hcp Fe, uniaxial [1-100] strain of +3% by r²SCAN → lattice parameter a 2.484 Å, lattice constant c 3.824 Å, calculated density 9.249 g/cm^3, mean nearest-neighbour (NN) spacing 2.379 Å, shortest center-to-vertex distance in the Fe coordination polyhedron 2.379 Å, d_max from Fe to its first coordination shell 2.484 Å [expt.: unstrained Fe (bcc, Im-3m): density = 7.8 g/cm³]
GaAl7P2As6 in Pm, (100)-plane biaxial strain: -1% by HSE → lattice parameter a 6.927 Å, unit-cell edge length b 3.937 Å, lattice constant c 13.05 Å, calculated density 3.644 g/cm^3, mean nearest-neighbour (NN) spacing 2.407 Å, shortest center-to-vertex distance in the Ga coordination polyhedron 2.396 Å
In3NSb2 in Cm by GGA-PBEsol (remark: doubtful: the cells may differ in a second way, such as a distortion that only some of them made, so their differences needn't come from the stated change) → lattice parameter a 6.177 Å, conventional unit-cell parameter β 96.29 °
MoNi4 in I4/m by r²SCAN → lattice parameter a 5.671 Å, lattice constant c 3.521 Å, calculated density 9.699 g/cm^3, mean nearest-neighbour (NN) spacing 2.507 Å [expt.: a = 5.683, c = 3.592 Å (β, tetragonal)]
La6IrO12 in R-3 by GGA-PBEsol → lattice parameter a 10.22 Å, lattice constant c 9.845 Å, calculated density 6.809 g/cm^3, mean nearest-neighbour (NN) spacing 2.189 Å
Ag12CuIn3 in P4/mmm, +2.4% uniaxial strain along [110] by r²SCAN → lattice parameter a 4.207 Å, lattice constant c 16.15 Å, calculated density 9.892 g/cm^3, mean nearest-neighbour (NN) spacing 2.887 Å, shortest center-to-vertex distance in the Cu coordination polyhedron 2.794 Å, d_max from Cu to its first coordination shell 3.006 Å
Ti2CrN3 in I4/mmm, (001)-plane biaxial strain: -0.75% by GGA-PBEsol → lattice parameter a 2.932 Å, lattice constant c 12.47 Å, calculated density 5.877 g/cm^3, mean nearest-neighbour (NN) spacing 2.030 Å, shortest center-to-vertex distance in the Ti coordination polyhedron 1.989 Å, d_max from Ti to its first coordination shell 2.177 Å
Rb4SiO4 in P-1, -1% uniaxial strain along [100] by r²SCAN → lattice parameter a 6.666 Å, unit-cell edge length b 6.831 Å, lattice constant c 9.328 Å, calculated density 4.000 g/cm^3, mean nearest-neighbour (NN) spacing 2.137 Å, shortest center-to-vertex distance in the Rb coordination polyhedron 2.689 Å
C10H7F2N3O in P-1, P = 1.5 GPa by HSE06+D3 → lattice parameter a 4.616 Å, unit-cell edge length b 9.541 Å, lattice constant c 10.16 Å, calculated density 1.732 g/cm^3, mean nearest-neighbour (NN) spacing 1.184 Å, shortest center-to-vertex distance in the N coordination polyhedron 1.316 Å
PdAuIn in I4mm, uniaxial [001] strain of -0.75% by r²SCAN → lattice parameter a 3.482 Å, lattice constant c 8.765 Å, calculated density 13.07 g/cm^3, mean nearest-neighbour (NN) spacing 2.842 Å, shortest center-to-vertex distance in the Au coordination polyhedron 2.880 Å, d_max from Au to its first coordination shell 2.885 Å
C14 TiCr2 in P63/mmc, at 9 GPa by r²SCAN → lattice parameter a 4.795 Å, lattice constant c 7.674 Å, calculated density 6.601 g/cm^3, mean nearest-neighbour (NN) spacing 2.486 Å, shortest center-to-vertex distance in the Cr coordination polyhedron 2.350 Å, d_max from Cr to its first coordination shell 2.804 Å [expt.: TiCr2 (hexagonal, high-temperature form, P63/mmc) at ambient pressure: a = 4.9, c = 7.927 Å]
CoB in Pnma, (100)-plane biaxial strain: -0.75% by r²SCAN → lattice parameter a 5.160 Å, unit-cell edge length b 3.022 Å, lattice constant c 3.857 Å, calculated density 7.704 g/cm^3, mean nearest-neighbour (NN) spacing 1.945 Å, shortest center-to-vertex distance in the B coordination polyhedron 1.824 Å [expt.: CoB (Pnma): a = 5.247, b = 3.045, c = 3.954 Å (Guinier powder XRD, on the paper's own axes); unstrained CoB (orthorhombic, Pnma): density = 7.25 g/cm³]
Mo2RhNi in Pmmn, +1.5% biaxial strain in the (001) plane by r²SCAN → lattice parameter a 4.419 Å, unit-cell edge length b 5.388 Å, lattice constant c 4.704 Å, calculated density 10.48 g/cm^3, mean nearest-neighbour (NN) spacing 2.641 Å, shortest center-to-vertex distance in the Rh coordination polyhedron 2.672 Å
SrMg2Cu in Cmcm by r²SCAN → lattice parameter a 4.321 Å, unit-cell edge length b 11.31 Å, lattice constant c 8.273 Å, calculated density 3.284 g/cm^3, mean nearest-neighbour (NN) spacing 2.873 Å
GeSi6C3 in R3m by r2SCAN+rVV10 → lattice parameter a 3.112 Å, lattice constant c 50.61 Å, calculated density 3.252 g/cm^3, mean nearest-neighbour (NN) spacing 1.985 Å, shortest center-to-vertex distance in the Ge coordination polyhedron 2.149 Å, d_max from Ge to its first coordination shell 2.149 Å
LiAgC2 in P-6m2, -3% biaxial strain in the (0001) plane by HSE → lattice parameter a 3.715 Å, lattice constant c 5.333 Å, calculated density 3.618 g/cm^3, mean nearest-neighbour (NN) spacing 1.688 Å, shortest center-to-vertex distance in the Ag coordination polyhedron 2.049 Å, d_max from Ag to its first coordination shell 2.049 Å